DFT results

DFT-HSE06 gives barium metatantalate (Pmc2_1, No. 26) a calculated bandgap of 4.17 eV. When BaTa2O6 (orthorhombic) is measured, the band gap is 4.1 eV.
r2SCAN+U gives manganese chromium fluoride (MnCrF5) (C2/c, No. 15) a formation energy per atom of -2.99 eV per atom.
the study of adsorption in HSE06+D4 (starting from r2SCAN+rVV10's structures) predicts that a (010) slab of silver tin antimonide (AgSn2Sb3) (Cc, No. 9) has a ΔE_ads(COOH) at the HSE06-D4 level of -0.62 eV, a ΔE_ads(HCOO) at the HSE06-D4 level of -1.23 eV and an E_ads(COOH) − E_ads(HCOO) (HSE06+D4) of 0.613 eV.
DFT-r2SCAN predicts that intermetallic Sc3Os2Tl (P-3m1, No. 164) (remark: with most of the surface rearranged) has a weighted surface energy γ̄ (Wulff shape) of 1.53 J m-2, a proportion of the equilibrium particle surface occupied by the dominant facet type of 31 %, a Wulff shape flatness of 1.034, an equilibrium crystal shape (ECS) elongation of 1, a sphericity (Wulff construction) of 0.96 and a formation energy ΔEf for a 5 nm crystallite of -0.146 eV per atom.
DFT-r2SCAN gives In3GaN4 (Cm) a modulus of rigidity of 65 GPa and a Young's modulus of 171 GPa.
DFT-r2SCAN gives intermetallic Sr3Ag2In3 (Cmcm, No. 63) a formation energy per atom of -0.45 eV per atom.
DFT-PBEsol gives a (001) slab of intermetallic Ta3W2 (I4/mmm, No. 139) a surface energy γ of 3.00 J m-2.
r2SCAN+U gives barium lanthanum chromium fluoride (Ba8LaCr7F40) (P1, No. 1) (remark: the magnetic order is undecided) a net magnetization of 0.05 μB/atom.
DFT-r2SCAN gives the (112) surface of Ti3MnB4 (Pmmm) a vacuum work function of 3.86 eV.
DFT-r2SCAN gives BaGa2Si2O8 (C2/c, No. 15) a net magnetization of 0.00 μB/atom.
DFT-r2SCAN predicts that barium molybdenum oxide (Ba4Mo3O10) (P2_1, No. 4) (without spin polarization) has a formation energy per atom of -2.59 eV per atom.
r2SCAN+rVV10 predicts that a (100) slab of intermetallic ScPd2Au (Pmmn, No. 59) has a surface energy γ of 1.63 J m-2.
r2SCAN+rVV10 predicts that KOs2O6 (P-1) has a net magnetization of 0.00 μB/atom.
r2SCAN+rVV10 gives cadmium zinc telluride (CdZn3Te4) (P-4m2, No. 115) an atomic volume of 29.6 A^3/atom.
GW (G0W0 from r2SCAN) gives lithium strontium antimonide (LiSrSb) (Pnma, No. 62) (start: r²SCAN) a calculated bandgap of 1.66 eV.
DFT-HSE06 gives Sr7AgTi6Ir2O24 (P1, No. 1) a largest local moment of 0.80 μ_B and a magnetic polarization J of 0.07 T.
r2SCAN+rVV10 predicts that silver cadmium aluminum telluride (AgCd2AlTe4) (I-42m, No. 121) has an atomic volume of 32.4 A^3/atom.
an optimally tuned hybrid with spin-orbit coupling predicts that o-hafnia (Pca2_1, No. 29) has a calculated bandgap of 6.68 eV. Experimentally, HfO2 (monoclinic, P21/c) has a band gap of 5.54 eV (single crystal, optical measurement quoted from earlier work).
a fit to the RPA's screening (on r2SCAN's bands) predicts that WTeO6 (P2_1/c, No. 14) has a range-separation parameter of the model dielectric function of 1.36 Å⁻¹.
DFT-HSE06 predicts that Cu2ZnSiTeSe3 (Cm) has a net magnetization of 0.00 μB/atom.
HSE06+D3 gives lead(II) sulfide (Cmcm, No. 63) a formation energy per atom of -0.58 eV per atom. In experiments on PbS (cubic, Fm-3m), the formation enthalpy is -98.3 kJ/mol (298 K).
DFT-r2SCAN predicts that Ag2BeSiSe4 (I-4, No. 82) has an atomic volume of 22.3 A^3/atom.
r2SCAN+rVV10 gives CaGa(HPO4)(PO4)·2H2O (P2_1, No. 4) an atomic volume of 10.8 A^3/atom.
RPBE predicts that intermetallic Nb2Ga5 (P4/mbm, No. 127) has an Ead of H using RPBE of -0.17 eV, an Ead of N using RPBE of -0.45 eV and a ΔE_H* − ΔE_N* (RPBE) of 0.275 eV.